compound	symmetry	system	method	volume [Å³ per atom]	observed
titanium molybdenum niobium carbide (TiMo<sub>2</sub>NbC<sub>4</sub>)	Pmm2	-	DFT-HSE06	10.3	-
orthorhombic barium disilicide	-	-	DFT-r2SCAN	29.5	volume 29.03 Å³/atom (diffraction)
Ag<sub>2</sub>HgSiTe<sub>4</sub>	I-42m	-	vdW-DF-cx	30.9	-
CaO<sub>6</sub>SnTe	P312	-	PET-MAD-S 1.6 (machine-learned potential)	13.5	-
Na2CaSbH	P4/mmm	-	vdW-DF2	22.6	-
Mg3CdTe4	P-43m	-	DFT-HSE06	34.1	-
strontium nickel silicide (SrNiSi<sub>2</sub>)	R3m	-	WC	19.1	-
ZnAl<sub>2</sub>S<sub>4</sub> (zinc thioaluminate)	P-42m	-	DFT-r2SCAN	20.5	ZnAl2S4 (Fd-3m): volume 17.88 Å³/atom (diffraction)
CGeTaZr	P-6m2	-	DFT-r2SCAN	15.2	-
TaRu5Si4	P4/mmm	-	DFT-HSE06	12.8	-
Ca3SnSe4	P4/mmm	-2.4% biaxial strain in the (001) plane	DFT-r2SCAN	25.5	-
CGe<sub>3</sub>Sn<sub>2</sub>	P3m1	(10-10) plane strained biaxially by +1.2%	DFT-r2SCAN	22.8	-